Computed values

1. C14 YMg2: DFT-r2SCAN formation energy -0.11 eV atom⁻¹ [experiment: formation enthalpy -42.61 kJ/mol, or -0.1472 eV/atom (calorimetry)]
2. Ni12Si3Sb (space group Im-3m, cubic): DFT-PBEsol volume 10.9 Å³ per atom
3. CoNi4Be2Bi (space group P4/nmm, tetragonal): DFT-r2SCAN largest site-resolved magnetic moment 1.77 μB, net magnetization 0.00 T, abs((N_↑ − N_↓)/(N_↑ + N_↓)) at E_F 0.00 %, energy of the lowest non-ferromagnetic order relative to the ferromagnetic state -14 meV per magnetic atom
4. (0001)-oriented Sc5AgPb3 surface (space group P6_3/mcm, hexagonal): DFT-r2SCAN surface formation energy 1.01 J m-2
5. Ti3Mn3AlSi2 (space group P-62m, hexagonal): DFT-r2SCAN G 77 GPa, modulus of elasticity 190 GPa
6. Bi12Ga11BO48 (space group Cmmm, orthorhombic): DFT-HSE06 density 8.14 g/cm³, energy above the convex hull of competing phases 203 meV/atom
7. CuBe2AlTe4 (space group I-42m, tetragonal): HSE06+D3 calculated minimum vertical gap between the valence and conduction bands 2.38 eV, calculated SOC-corrected band gap 1.99 eV, density 5.42 g/cm³, energy above the convex hull of competing phases 21 meV/atom
8. Li2PbGeTe4 (space group I-42m, tetragonal): r2SCAN+rVV10 net magnetic moment μ 0.00 Bohr magnetons per atom
9. BaSrSiO4 (space group P212121), (100) surface: DFT-r2SCAN surface formation energy 0.92 J m-2
10. MgIn2S4 (space group Imma): r2SCAN+rVV10 incompressibility 77 GPa
11. YCu8 (space group R-3m), (01-12) surface: DFT-r2SCAN surface formation energy 1.56 J m-2
12. Hf3GeO8 (space group P-43m, cubic): DFT-r2SCAN G 99 GPa, modulus of elasticity 263 GPa
13. NbV2O6 (space group Pmn21): DFT-r2SCAN volume 10.6 Å³ per atom
14. In3SbSe3 (space group Pm): r2SCAN+rVV10 formation energy -0.55 eV atom⁻¹
15. Pb13Bi10Te15 (space group Cm, monoclinic): r2SCAN+rVV10 net magnetic moment μ 0.05 Bohr magnetons per atom
16. Mg4InSbTe4 (space group Imm2, orthorhombic), carriers: holes: HSE06 with spin-orbit coupling where it matters, at 300 K hole density-of-states effective mass (HSE06) 0.94 m_0
17. (130)-oriented BaCuScTe3 surface (space group Cmcm, orthorhombic), against: TiO2: HSE06, as a correction to r2SCAN+rVV10 (remark: about 0.9 eV more on a face of like energy) ionisation energy calculated with HSE06 4.11 eV, HSE06 electron affinity 3.25 eV
18. AlNbReO6 (space group Cmmm), (100) surface: DFT-r2SCAN ionization potential 5.44 eV
19. (112)-oriented BaMg2AsN surface (space group Cmcm, orthorhombic): DFT-r2SCAN ΔE_ads of undissociated NH3 at the r²SCAN level -0.87 eV
20. Cr3N4 (space group P-3m1, trigonal): DFT-r2SCAN G 180 GPa, modulus of elasticity 430 GPa
21. ZrZnAl22As24 (space group P3m1): DFT-r2SCAN formation energy -0.60 eV atom⁻¹
22. AgMgGaSe3 (space group Cm, monoclinic), selenium vacancy: the study of a defect in DD-RSH-CAM (with r2SCAN+rVV10's lattice and size correction) depth of the deepest anion vacancy level from the nearest band edge (DD-RSH-CAM) 0.56 eV, E_C − E_D (DD-RSH-CAM) 1.32 eV
23. calcium ferrite-type CaAl2O4 (space group Pnma, orthorhombic): DFT-HSE06 calculated energy band gap 6.76 eV
24. TlAgMg3Te5 (space group P1, triclinic), neutral silver vacancy: r2SCAN+rVV10 ΔM_tot per vacancy 0.00 μB